With r²SCAN, we obtain for PdRb2F5 (P4/mmm, no. 123) a volume of 19.3 Å3/atom.

Calculations on KRb2InCl6 (R-3) with PBEsol yield a volume of 31.2 Å3/atom.

Calculations on GaNiSc (P6_3/mmc, no. 194) with r²SCAN yield a volume of 15.5 Å3/atom.

Calculations on AlCuPd2 (P4/mmm, no. 123) with TM yield a volume of 13.4 Å3/atom.

With BEEF-vdW, we obtain for Mo4NbSi (Amm2, no. 38) (-1% uniaxial deformation along [001]) a volume of 15.6 Å3/atom.

Calculations on In2SbBi (P-4m2, no. 115) with PET-OMat-S (machine-learned potential) yield a volume of 38.4 Å3/atom.

With HSE06+D3, we obtain for PtHfSSe3 (P3m1, no. 156) ((0001) biaxial strain, ε = +3%) a volume of 23.6 Å3/atom.

Calculations on iron diantimonide (FeSb2) (I4/mcm, no. 140) with r²SCAN yield a volume of 20.5 Å3/atom. As measured, FeSb2 (Pnnm) has a volume of 20.32 Å³/atom (diffraction).

With SCAN+rVV10, we obtain for Ga2Sr3O6 (I4/mmm, no. 139) a volume of 13.5 Å3/atom.

Calculations on Au2SrSiS3Se (P1, no. 1) with PET-MAD-S 1.6 (machine-learned potential) yield a volume of 24.6 Å3/atom.

Calculations on barium telluride (BaTe) (P6_3/mmc, no. 194) (external pressure of 1.5 GPa) with PET-OMAD-S+D3(BJ) (machine-learned potential) yield a volume of 39.0 Å3/atom. Experimentally, BaTe (Fm-3m) at ambient pressure has a volume of 42.62 Å³/atom (diffraction).

With optB88-vdW, we obtain for NiPtHf2Ge2 (P-4m2, no. 115) a volume of 18.2 Å3/atom.

With HSE12s, we obtain for A15 V3Ge a volume of 13.1 Å3/atom. In the lab, it shows a volume of 13.48 Å³/atom (diffraction).

With LDA, we obtain for IrPt5Ge2Si (Amm2, no. 38) a volume of 14.9 Å3/atom.

With HSE06, we obtain for spinel CdIn2O4 (Fd-3m) (-2.4% biaxial strain in the (111) plane) a volume of 13.5 Å3/atom. Experimentally, unstrained CdIn2O4 (Fd-3m) has a volume of 13.75 Å³/atom (diffraction).

With MACE-MPA-0 (machine-learned potential), we obtain for ZnNi4La (Cmmm, no. 65) a volume of 14.9 Å3/atom.

With optPBE-vdW, we obtain for KLiS (P-6m2) a volume of 23.3 Å3/atom.

With PET-OMat-S+D3(BJ) (machine-learned potential), we obtain for HfS3 (P21/m) (+3% uniaxial strain along [100]) a volume of 20.2 Å3/atom.

Calculations on Sn4Ag (Ccce, no. 68) with BEEF-vdW yield a volume of 27.5 Å3/atom.

Calculations on FeRuZrGe (F-43m, no. 216) with PBEsol yield a volume of 14.1 Å3/atom.

With MS-PBEl, we obtain for Ga2VTa (Amm2, no. 38) a volume of 15.3 Å3/atom.

Calculations on Al2TeSe4 (I4/m, no. 87) with LDA yield a volume of 24.6 Å3/atom.

Calculations on zinc telluride (ZnTe) (P6_3mc, no. 186) with PBEsol yield a volume of 27.9 Å3/atom. In the lab, ZnTe (F-43m) shows a volume of 28.22 Å³/atom (diffraction).

Calculations on Al5P2AsSb2 (R3m) with r²SCAN yield a volume of 24.4 Å3/atom.

Calculations on CdZnCsBO3Cl2 (R3, no. 146) with r2SCAN+D3(BJ) yield a volume of 24.6 Å3/atom.

Calculations on Ni5Ti (Cmmm, no. 65) (-2% uniaxial deformation along [001]) with HSE06 yield a volume of 11.0 Å3/atom.

With r²SCAN, we obtain for GaInAlBAs4 (Pm, no. 6) (external pressure of 3 GPa) a volume of 20.8 Å3/atom.

With MACE-MPA-0 (machine-learned potential), we obtain for InScY2N4 (P4/mmm, no. 123) ((001) biaxial strain, ε = +1.5%) a volume of 13.9 Å3/atom.

Calculations on SnCdAg2S2Se2 (C2, no. 5) with PBEsol yield a volume of 25.4 Å3/atom.

With SevenNet-0 (machine-learned potential), we obtain for GaAu (Pnma, no. 62) (remark: doubtful: it relaxed to a cell whose proportions differ from the given one's by over 8%) a volume of 18.6 Å3/atom. As measured, it has a volume of 17.14 Å³/atom (diffraction).

Calculations on Mn2SrC2 (I4/mmm, no. 139) with optB88-vdW (remark: doubtful: it relaxed to a cell whose proportions differ from the given one's by over 8%) yield a volume of 13.5 Å3/atom.

With MACE-MPA-0 (machine-learned potential), we obtain for Ir2CaBaGe6 (Amm2, no. 38) (external pressure of 12 GPa) a volume of 18.8 Å3/atom.